## BiY4Te3 [Pm-3m]
GGA-PBEsol results
volume: 28.6 Å³/atom

## InMg2B2 [P-6m2]
r²SCAN results
net moment: 0.00 μB/atom

## CaYRh4 [F-43m], spin-orbit: if heavy
linear response in r2SCAN results
electron-phonon coupling λ: 0.42

## RbAgCdTe2 [Pnma], temperature: 300
Boltzmann equation in PET-MAD, on a structure that the potential relaxed and DFT didn't results
share of the lattice thermal conductivity that is tunnelling between modes at 300 K by the Boltzmann equation in a learned potential: 25.22 %
share of the heat-carrying phonons' scattering that is by four-phonon collisions at 300 K by the Boltzmann equation in a learned potential: 14.5 %
free path beyond which half of the heat is carried at 300 K by the Boltzmann equation in a learned potential: 9.4 nm
lattice thermal conductivity along a at 300 K by the Boltzmann equation in a learned potential: 0.38 W/(m K)
lattice thermal conductivity along b at 300 K by the Boltzmann equation in a learned potential: 0.50 W/(m K)
lattice thermal conductivity along c at 300 K by the Boltzmann equation in a learned potential: 0.40 W/(m K)

## HgBiBaKO6 [F-43m]
r²SCAN results
spin polarisation of the current, negative for the minority spin: 0.00 %
lowest plasma frequency of any direction: 3.05 eV
highest plasma frequency of any direction: 3.05 eV
resistivity times mean free path: 26.1 10⁻¹⁶ Ω m²
resistivity times mean free path, along the best axis: 26.1 10⁻¹⁶ Ω m²
resistivity times mean free path, along the worst axis: 26.1 10⁻¹⁶ Ω m²

## WCoPt [Imm2]
r²SCAN results
volume: 13.8 Å³/atom

## ScNb2N2 [R-3m]
r2SCAN+D4 results
volume: 12.5 Å³/atom

## NbTaGeSi3 [P4mm], spin-orbit: if heavy
the Boltzmann equation for a metal (on r2SCAN's electron-phonon coupling, with PBEsol's spin-orbit correction) results
phonon-limited resistivity at 300 K in r2SCAN, with any correction for spin-orbit coupling: 11.83 μΩ cm
phonon-limited resistivity at 300 K along the best direction in r2SCAN, with any correction for spin-orbit coupling: 10.66 μΩ cm
ratio of the highest to the lowest resistivity by direction in r2SCAN, with any correction for spin-orbit coupling: 1.42
mean free path of electrons at 300 K in r2SCAN, with any correction for spin-orbit coupling: 11.9 nm
Drude lifetime of the electrons at 300 K in r2SCAN, with any correction for spin-orbit coupling: 13.8 fs
resistivity at 300 K of a square wire 8 nm wide in r2SCAN, with any correction for spin-orbit coupling: 27.4 μΩ cm

## GaAl4As5 [R3m]
HSE results
computed band gap: 2.02 eV

## WLa3O7 [P21/m]
Meep, on r2SCAN+U with the gap of HSE06 results
wire-grid extinction ratio at 365 nm: 0.7 dB
wire-grid transmittance at 365 nm: 95 %

## CsPt9CuSiAs2 [Amm2]
r²SCAN results
shear modulus: 49 GPa
Young's modulus: 125 GPa

## Ga12ZnNa4P10 [I-43m], (110) slab
r²SCAN results
remark: perhaps lowered by a distortion
surface energy: 0.73 J/m2

## GaFe2As2 [Pm]
r2SCAN, from the Fermi surface results
mean plasma frequency: 1.82 eV

## Ti5Sc2Ge2N10 [P2/m]
r2SCAN+rVV10, for the best-conducting or the mean polarisation results
energy of the lowest plasmon for the best-conducting or the mean polarisation: 1.80 eV

## ordered GeSe0.75S0.25 [P-1]
r2SCAN+D4 with independent particles and HSE06's gap, where absorption reaches 1 per μm results
remark: 0.52 eV above the gap
photon energy at which absorption reaches 1 per μm: 2.00 eV

## C14 MoBe2 [P63/mmc]
GGA-PBEsol results
energy of formation: -0.31 eV/atom

## BeB2CN4 [Cm], (001) surface
r2SCAN+rVV10 results
surface energy: 0.20 J/m2

## HfGeS3 [Pnma]
r²SCAN results
bulk modulus: 20 GPa

## Ga2CaO4 [Pna21]
r²SCAN results
volume: 13.0 Å³/atom
experimental value: volume 12.69 Å³/atom (diffraction)

## B2 AgMg [Pm-3m]
r²SCAN results
density: 6.09 g/cm³
energy above competing phases: -29 meV/atom
cohesive energy: 2.50 eV/atom
states at Fermi level: 0.27 per eV per atom
experimental value: density 6.042 g/cm³ (single crystal, 298 K)

## ordered SbBr2.5Cl0.5 [P1], (011) slab
r2SCAN+rVV10 results
surface energy: 0.10 J/m2

## Li2BC [R3m]
r²SCAN results
net moment: 0.00 μB/atom

## RuGaAl [I4mm], temperature: 300
Boltzmann equation in PET-MAD, on a structure that the potential relaxed and DFT didn't results
share of the lattice thermal conductivity that is tunnelling between modes at 300 K by the Boltzmann equation in a learned potential: 0.64 %
share of the heat-carrying phonons' scattering that is by four-phonon collisions at 300 K by the Boltzmann equation in a learned potential: 7.2 %
free path beyond which half of the heat is carried at 300 K by the Boltzmann equation in a learned potential: 25.8 nm
lattice thermal conductivity along a at 300 K by the Boltzmann equation in a learned potential: 12.31 W/(m K)
lattice thermal conductivity along b at 300 K by the Boltzmann equation in a learned potential: 12.31 W/(m K)
lattice thermal conductivity along c at 300 K by the Boltzmann equation in a learned potential: 10.36 W/(m K)

## Pt2PdTa [Pmmn], (102) slab
r²SCAN results
surface energy: 2.31 J/m2

## GaCuSi2P4 [I-4]
HSE results
volume: 18.5 Å³/atom

## Al2GaFeMg2O8 [Imm2]
r2SCAN+U results
volume: 9.8 Å³/atom

## ordered Ge0.25Si0.75C [Pmn21]
HSE results
computed band gap: 3.22 eV

## InGa2Al2Sb5 [C2], carriers: holes
PBEsol, with HSE06's band energies results
hole mobility from full matrix elements, along the best axis: 740 cm²/(V s)
weighted hole mobility: 210 cm²/(V s)
momentum relaxation time of holes: 130 fs
size of the Seebeck coefficient with 10¹⁸ holes per cm³, by that model: 360 μV/K
acoustic phonons' share of the holes' resistance, to the nearest 5%: 25 %
holes' density-of-states mass on HSE06's bands: 0.45 mₑ

## WTiO4 [C2/m]
r2SCAN+rVV10, from the Fermi surface results
mean plasma frequency: 1.75 eV

## Ti5ReOs4 [R-3m]
r²SCAN results
volume: 14.7 Å³/atom

## CmVO4 [P21/c], temperature: 600
Boltzmann equation in r2SCAN+U results
remark: without scattering by spins
mean lattice thermal conductivity in r2SCAN+U at 600 K: 1.38 W/(m K)
lattice thermal conductivity in its worst direction at 600 K by the Boltzmann equation in r2SCAN+U: 1.29 W/(m K)
ratio of the best direction's lattice thermal conductivity to the worst's at 600 K by the Boltzmann equation in r2SCAN+U: 1.19

## Al4MgTe7 [Imm2]
HSEsol results
energy of formation: -0.60 eV/atom